Calculated properties

formula; space group; system; functional; remark; result; experiment
VAgP2O7(1 0 -1); P21/c; terminated by O (out of PO), with O, P (out of PO), O, O, P, 3 O, AgV, AgV, 3 O, P, O, O and PO beneath; r2SCAN+U; -; surface energy σ 0.88 J/m2; -
paramelaconite (Cu4O3); -; -; r²SCAN; -; atomic volume 11.8 Å3/atom; volume = 12.09 Å³/atom (diffraction)
HoCuS2; Pnma; Mg on Cu's site; r2SCAN with HSE06 band edges; 4f levels left out; "donor level (1+/0) above E_v 2.58 eV; donor level (1+/0) below E_c 0.05 eV"; -
RhPO4; Imma; neutral O vacancy, site 16j at 0.22 0.14 0.56, O-rich; r²SCAN; -; "formation energy of the unrelaxed defect 4.41 eV; ΔM_net 0.0 μB"; -